Calculated properties

compound  space group  case  theory  remark  result  measured
Fe$_3$VO$_6$  Pna2$_1$  -  r2SCAN+U+rVV10  -  volume per atom 11 Å^3/atom  -
ScMnGe  P4/nmm  -  r2SCAN meta-GGA  -  volume per atom 17 Å^3/atom  -
ZrNi4Sn  F-43m  -  r2SCAN meta-GGA  -  largest local moment 0.21 Bohr magnetons; μ_0M_s 0.09 T; magnitude of the spin polarization at the Fermi level 24 %; energy of the lowest non-ferromagnetic order relative to the ferromagnetic state 5 meV per magnetic atom  -
KAgZnF$_6$  R-3m  -  r2SCAN meta-GGA  -  volume per atom 15 Å^3/atom  -
NiMn$_2$F$_6$  P4$_2$/mnm  -  r2SCAN+U  -  maximum altermagnetic splitting ΔE$_{max}$ 0.18 eV; mean altermagnetic band splitting 0.053 eV; energy of the lowest non-altermagnetic order relative to the lowest altermagnetic order 3.1 meV per magnetic atom  -
In7GeIrO8  F-43m  -  DFT (PBE)  -  net magnetic moment μ 0.0 Bohr magnetons per atom  -
Li$_4$Mn$_4$NiAs$_4$  Cm  -  r2SCAN meta-GGA  -  net magnetic moment μ 0.0 Bohr magnetons per atom  -
Tl$_2$TeI$_2$Br$_4$  I4/m  -  HSEsol  -  formation energy -0.5 eV per atom  -
Mg4Ag7Ga5  P-43m  -  DFT (PBE)  -  energy relative to competing phases 30 meV/atom  -
Gd$_2$Mg$_3$Au$_5$  R-3m  -  r2SCAN+rVV10  -  volume per atom 20 Å^3/atom  -
ordered K$_{0.5}$Na$_{0.5}$BF$_4$  R32  -  DD-RSH-CAM  -  calculated bandgap 15.7 eV  -
NaCoO$_2$  I-42d  -  r2SCAN+U  -  density 3.56 g/cc; energy relative to competing phases 145 meV/atom  -
K$_2$Zr$_3$H$_{14}$  R-3m  -  DFT (PBE)  -  formation energy -0.2 eV per atom  -
KMgBi  P4/nmm  -  DFT (PBE)  -  volume per atom 35 Å^3/atom  -
KEuS2  R-3m  -  DFT (PBE)  -  formation energy -1.6 eV per atom  -
LiCo(SO$_4$)$_2$  P-4  -  r2SCAN+U  -  formation energy -1.6 eV per atom  -
Sr$_2$(CN$_2$)Br$_2$  C2/m  -  HSE06 hybrid DFT  -  calculated smallest direct gap 5.68 eV  -
Sr2Co2O5  P4/mbm  -  r2SCAN+U  -  largest local moment 2.73 Bohr magnetons; μ_0M_s 0.00 T; energy of the lowest non-ferromagnetic order relative to the ferromagnetic state -286 meV per magnetic atom  SrCoO2.5 (Ima2): ordered moment 3.12 μB (for Co, give or take 0.13, the larger of two, on the octahedral site, at 10 K, by neutron diffraction, on a powder)
Zn$_2$VMoO$_6$  R3  -  r2SCAN meta-GGA  -  density 5.95 g/cc; energy relative to competing phases 94 meV/atom; energy of cohesion 5.03 eV per atom; DOS at E$_F$ 0.23 per eV per atom  -
Li$_2$Gd$_3$Mg$_{13}$Ru$_2$  Pmmm  -  r2SCAN meta-GGA  -  density 3.80 g/cc; energy relative to competing phases 83 meV/atom; energy of cohesion 2.53 eV per atom; DOS at E$_F$ 0.44 per eV per atom  -
Ba$_3$SiO  Pnma  -  r2SCAN meta-GGA  -  formation energy -1.4 eV per atom  -
RbAuCO$_3$  Cmmm  -  HSE06+D3  -  calculated bandgap 1.8 eV  -
Li$_2$HgS$_2$  I4/mmm  -  r2SCAN meta-GGA  -  volume per atom 27 Å^3/atom  -
Na$_6$MnSe$_4$  P6$_3$mc  -  r2SCAN+rVV10  -  calculated smallest direct gap 2.14 eV  -
NaPF$_6$  Fm-3m  -  DFT (PBE)  -  shear elastic modulus 9.1 GPa; elastic modulus (E) 24 GPa  -
CoPd$_2$Pt$_2$  I4/mmm  -  r2SCAN meta-GGA  the magnetic order is undecided  largest local moment 2.29 Bohr magnetons; μ_0M_s 0.54 T; magnitude of the spin polarization at the Fermi level 49 %; energy of the lowest non-ferromagnetic order relative to the ferromagnetic state 2 meV per magnetic atom  -
ZnAu$_2$RhO$_4$  P2/m  compare: mixture  PBE against the same mixture  -  ΔE$_{PBE}$ vs. competing-phase mixture 17 meV/atom  -
GeO2  I-4m2  -  DFT (PBE)  -  net magnetic moment μ 0.0 Bohr magnetons per atom  -
Mo3Ni2N  P4132  -  r2SCAN meta-GGA  -  density 9.65 g/cc; energy relative to competing phases -47 meV/atom; energy of cohesion 5.44 eV per atom; DOS at E$_F$ 0.39 per eV per atom  -
Sr4FeSe5  C2/m  -  r2SCAN meta-GGA  -  formation energy -1.9 eV per atom  -
PtTi2O6  P-31m  -  r2SCAN+rVV10  -  formation energy -2.3 eV per atom  -
Cs$_2$SrSn$_4$  I4/mcm  -  DFT (PBE)  -  density 4.54 g/cc; energy relative to competing phases 61 meV/atom; energy of cohesion 2.60 eV per atom; DOS at E$_F$ 0.13 per eV per atom  -